Compound & Space group & System & Functional & Remark & Result & measured \\
\hline
Na2 O3 Re1 & P63/mcm, no. 193 & - & DFT (r2SCAN) & - & frequency of the highest phonon mode 862 cm-1; ⟨ω_ph⟩ 315 cm-1; Debye temperature θ_D from the average phonon frequency 605 K; width of the largest phonon bandgap 331 cm-1; zero-point energy 58.7 meV/atom; specific heat capacity at constant volume c_V (T = 298 K) 0.431 J/g·K & - \\
Cu1 Mg1 P2 Y1 & P3m1, no. 156 & at T = 300 K & DFT (r2SCAN) & - & median speed of heat-carrying phonons along the highest-κ direction 2.2 km/s; median relaxation time of heat-carrying phonons along the highest-κ direction 4.8 ps & - \\
Ba1 O5 Ti2 & Pnma, no. 62 & at T = 600 K & DFT (r2SCAN) & - & median mean free path Λ of thermal energy carriers 8.2 nm; median group velocity v_g of the heat carriers 2.9 km/s; median relaxation time of heat-carrying phonons 3.4 ps & - \\
As1 Ga3 Se3 & Cm, no. 8 & - & r²SCAN+rVV10 and r²SCAN & - & centre wavenumber of the strongest Raman band 157 cm-1; area % of the strongest Raman peak 32; Raman scattering efficiency of the most intense mode 2700 ×10⁻⁹ per cm per sr; Raman efficiency summed over all modes 8700 ×10⁻⁹ per cm per sr; average electronic dielectric constant 7.95 & - \\
half-Heusler DyPtSb & - & - & DFT (r2SCAN) & - & average electronic dielectric constant 17.94 & - \\
Ag1 Al1 Mg2 Se4 & I-42m, no. 121 & conduction-band electrons & HSE06 + spin-orbit coupling & - & thermopower at 300 K for a doping level of 1e+18 cm⁻³ -282 uV/K; thermopower at 300 K for a doping level of 1e+19 cm⁻³ -113 uV/K; thermopower at 300 K for a doping level of 1e+20 cm⁻³ -29 uV/K & - \\
Ba2 F6 Sr1 & Immm, no. 71 & holes in the valence band & r²SCAN + spin-orbit coupling & The holes are so heavy that they may hop rather than move in bands, which the calculation assumes & thermopower at 300 K for a doping level of 1e+18 cm⁻³ 815 uV/K; thermopower at 300 K for a doping level of 1e+19 cm⁻³ 616 uV/K; thermopower at 300 K for a doping level of 1e+20 cm⁻³ 418 uV/K; thermopower at 300 K for a doping level of 1e+21 cm⁻³ 220 uV/K & - \\
6H-perovskite Ba3ErRu2O9 & - & - & r²SCAN and HSE06 & - & electronic part of the relative permittivity (ε_el) 5.62; phonon contribution to the static permittivity 18.0; optical index n 2.37; birefringence δ 0.521; R (below E_g) 0.165; electronic contribution to the polarizability 31.3 Å³ per formula unit & - \\
Cu1 In1 S1 Te1 & I212121, no. 24 & at T = 300 K & r²SCAN+rVV10 & - & κ_lat 5.4 W m⁻¹ K⁻¹; phonon thermal conductivity of the isotopically pure crystal 5.5 W m⁻¹ K⁻¹; polycrystalline lattice thermal conductivity (100 nm grain size) 2.7 W m⁻¹ K⁻¹; lattice contribution to the thermal diffusivity 3.5 mm²/s; isochoric heat capacity per unit volume 1.56 MJ/(m³ K); C_v-weighted anharmonic phonon linewidth as % of frequency 1.9 & - \\
Au2 Nb1 & P6/mmm, no. 191 & - & PBEsol + spin-orbit coupling & - & room-temperature resistivity 14.0 μΩ cm & - \\
Cs2TiGe3O9 & P63/m & at 600 K & DFT (r2SCAN) & - & frequency ω at which the normalized cumulative κ_L of 100 nm grains reaches 50% 49 cm-1; frequency ω at which the normalized cumulative κ_L of 100 nm grains reaches 90% 312 cm-1 & - \\
zircon-type TmVO4 & - & - & DFT (r2SCAN) & without LO-TO splitting & highest phonon wavenumber at q = 0 (without LO–TO splitting) 927 cm-1 & highest zone-centre phonon 898 cm⁻¹ (77 K, Raman scattering) \\
O13 Te6 Zn1 & R-3, no. 148 & at T = 300 K & DFT (r2SCAN) & - & κ_lat 1.3 W m⁻¹ K⁻¹; phonon thermal conductivity of the isotopically pure crystal 1.3 W m⁻¹ K⁻¹; polycrystalline lattice thermal conductivity (100 nm grain size) 1.1 W m⁻¹ K⁻¹; lattice contribution to the thermal diffusivity 0.56 mm²/s; isochoric heat capacity per unit volume 2.29 MJ/(m³ K); C_v-weighted anharmonic phonon linewidth as % of frequency 4.2 & - \\
Br1 Mo1 S1 & F-43m, no. 216 & - & HSE06 + spin-orbit coupling & - & Seebeck coefficient α at 900 K without doping -958 uV/K & - \\
As1 Ir1 S1 & Pca21, no. 29 & - & DFT (r2SCAN) & - & u_rms(S) along a at 298 K 0.056 angstrom; u_rms(S) along b at 298 K 0.056 angstrom; root-mean-square displacement of sulfur along the c axis at 298 K 0.056 angstrom & - \\
Mo3Se2S4 & P3m1 & - & r²SCAN and r²SCAN+rVV10 & - & frequency of the highest polar LO mode 466 cm-1 & - \\
Fe3 Ge2 V2 & R3m, no. 160 & at T = 600 K & DFT (r2SCAN) & - & κ_L,a 9.3 W m⁻¹ K⁻¹; lattice thermal conductivity along the b axis 9.3 W m⁻¹ K⁻¹; κ_L along c 8.2 W m⁻¹ K⁻¹ & - \\
Eu3 Ga1 O6 & Cmc21, no. 36 & - & DFT (r2SCAN) & - & specific heat capacity at constant volume c_V (T = 298 K) 0.329 J/g·K & - \\
Br1 H1 Sr1 & P4/nmm, no. 129 & - & DFT (r2SCAN) & - & shortest Sr–H distance 2.52 angstrom; shortest Sr–Br distance 3.21 angstrom & - \\
Ca2(O2)F2 & C2/m & - & DFT (r2SCAN) & - & one-dimensional r.m.s. amplitude of vibration of calcium atoms at 0 K 0.046 angstrom; one-dimensional r.m.s. amplitude of vibration of oxygen atoms at 0 K 0.060 angstrom; one-dimensional r.m.s. amplitude of vibration of fluorine atoms at 0 K 0.061 angstrom & - \\
Ag2 Mg1 Se4 Ti1 & I-4, no. 82 & - & r²SCAN and r²SCAN+rVV10 & signs depend on the cell's orientation & bare electronic contribution to r41 -5.05 pm/V; bare electronic contribution to r63 -4.73 pm/V; bare electronic contribution to r13 1.66 pm/V; bare electronic contribution to r51 1.78 pm/V & - \\
Cu2 Mg1 S4 Si1 & Pmn21, no. 31 & at T = 600 K & DFT (r2SCAN) & - & median mean free path Λ of thermal energy carriers 58 nm; median group velocity v_g of the heat carriers 2.7 km/s; median relaxation time of heat-carrying phonons 19 ps & - \\
Ca3Cu2Zn2P4 & P-3m1 & at 600 K & DFT (r2SCAN) & - & κ_L,a 3.3 W m⁻¹ K⁻¹; lattice thermal conductivity along the b axis 3.3 W m⁻¹ K⁻¹; κ_L along c 1.8 W m⁻¹ K⁻¹ & - \\
Al1 O6 Sc3 & R-3, no. 148 & holes in the valence band & r²SCAN + spin-orbit coupling & - & thermopower at 900 K for a doping level of 1e+18 cm⁻³ 845 uV/K; thermopower at 900 K for a doping level of 1e+19 cm⁻³ 647 uV/K; thermopower at 900 K for a doping level of 1e+20 cm⁻³ 448 uV/K; thermopower at 900 K for a doping level of 1e+21 cm⁻³ 251 uV/K & - \\
Mg2 N4 Sr1 W1 & Pmn21, no. 31 & at T = 600 K & DFT (r2SCAN) & - & median mean free path Λ of thermal energy carriers 47 nm; median group velocity v_g of the heat carriers 3.0 km/s; median relaxation time of heat-carrying phonons 12 ps & - \\
Sr4CaS5 & I4/mmm & at 600 K & r²SCAN+rVV10 & - & median mean free path Λ of thermal energy carriers 23 nm; median group velocity v_g of the heat carriers 2.7 km/s; median relaxation time of heat-carrying phonons 8.0 ps & - \\
MnP-type PdSi & Pnma & Pd 3d5/2 core level & hybrid DFT (HSE06) & - & XPS binding energy referenced to E_F 335.47 eV & - \\
Ge2 Mg1 O6 Zn1 & C2/c, no. 15 & - & DFT (r2SCAN) & - & u_rms(Mg) along a at 298 K 0.079 angstrom; u_rms(Mg) along b at 298 K 0.076 angstrom; root-mean-square displacement of magnesium along the c axis at 298 K 0.072 angstrom; u_rms(Zn) along a at 298 K 0.100 angstrom; u_rms(Zn) along b at 298 K 0.087 angstrom; root-mean-square displacement of zinc along the c axis at 298 K 0.078 angstrom & - \\
CsCl-type LuCd & Pm-3m & - & DFT (r2SCAN) & - & superconducting Tc (mu* = 0.10) 0.00 K; superconducting Tc (mu* = 0.16) 0.00 K & - \\
Cu6TaNbS8 & P-4m2 & at 300 K & DFT (r2SCAN) & - & a-axis lattice thermal conductivity of a single 100 nm grain 2.3 W m⁻¹ K⁻¹; lattice thermal conductivity along the b axis within a single 100 nm grain 2.3 W m⁻¹ K⁻¹; lattice thermal conductivity along the c axis within a single 100 nm grain 2.5 W m⁻¹ K⁻¹ & - \\
Cr2 S4 V1 & Cm, no. 8 & - & r²SCAN and HSE06 & - & maximum thickness-shear electromechanical coupling coefficient k² 2.3 %; maximum effective transverse piezoelectric coefficient e_31,f 0.38 C m⁻²; largest energy harvesting figure of merit e_31,f²/ε 1.0 GPa & - \\
Ge1 Pd1 S1 & Pca21, no. 29 & - & HSE06 + spin-orbit coupling & - & intrinsic Seebeck coefficient at 300 K with DOS scattering -709 uV/K; intrinsic Seebeck coefficient at 600 K with DOS scattering -378 uV/K; intrinsic Seebeck coefficient at 900 K with DOS scattering -261 uV/K & - \\